Simulation summary

OFR2 predicts that Fe7Al2 (P-3m1) (at 10 GPa) has a total magnetic moment per atom of 1.6 μB per atom.
HSE gives ilmenite-type zinc metagermanate (R-3) (+2.25% [0001]/[1-100] shear strain) a calculated band gap E_g of 4.4 eV.
SevenNet-0 (machine-learned potential) predicts that PbZnSbF (P4/nmm) (remark: without LO-TO splitting) has a top zone-centre optical mode of 178 cm⁻¹.
HSE predicts that Pd7Ag (Fm-3m) has a calculated band gap E_g of 0.0 eV.
DFT-LDA gives Y2P (P4/nmm) a calculated band gap E_g of 0.0 eV.
r²SCAN predicts that Nb3VO8 (Pmmm) has a total magnetic moment per atom of 0.3 μB per atom.
HSE predicts that Sr2Pd4ZnPb3 (P-4m2) has a wavenumber of the lowest-lying optical phonon at the Brillouin zone centre (negative if imaginary) of -29.77 cm⁻¹.
r²SCAN predicts that SmRuGe (P4/nmm) has a total magnetic moment per atom of 2.0 μB per atom.
DD-r²SCANH gives wurtzite ZnTe (P63mc) (-2.4% biaxial strain in the (10-10) plane, other dimensions held) a calculated smallest valence-to-conduction band gap at the same k-point of 2.497 eV. In experiments on ZnTe (P63mc), the band gap is 2.3 eV (nanostructure, micro-photoluminescence of single nanowires at room temperature).
rMS-RPBEl gives Ir5CuAl4 (P4/mmm) (remark: doubtful: it includes the strain energy of another functional's geometry) a formation energy of -0.8 eV/atom.
MACE-MPA-0 (machine-learned potential) predicts that Sr4Cd5La (P4/mmm) has a wavenumber of the lowest-lying optical phonon at the Brillouin zone centre (negative if imaginary) of 30.64 cm⁻¹.
GGA-PBEsol predicts that Sc3GaO6 (R3) has a median energy of optical excitations of 7.881 eV.
MACE-MPA-0+D3(BJ) (machine-learned potential) gives Ge2HfSiO8 (Pmmm) a polycrystalline shear modulus in the Voigt-Reuss-Hill approximation of 124.7 GPa, a VRH Young's modulus of 315.9 GPa, an isotropic Poisson ratio (VRH) of 0.266, a longitudinal acoustic velocity (polycrystalline average) of 7.629 km s⁻¹, a transverse elastic wave velocity in the polycrystal of 4.306 km s⁻¹ and a Debye temperature from elastic constants of 664.8 K.
PBEsol+D3 gives ilmenite-type ZnSnO3 (R-3) (-3% uniaxial strain along [0001]) a cell volume per atom of 11 Å^3/atom.
HLE17 gives AuCu4In (Cmmm) (at the lattice parameters of AuAg4In) a density of states within about 0.2 eV of the Fermi energy of 0.283 states/eV per atom.
GGA-PBEsol gives Hf2Ti2NbN5 (R-3m) a cell volume per atom of 10 Å^3/atom.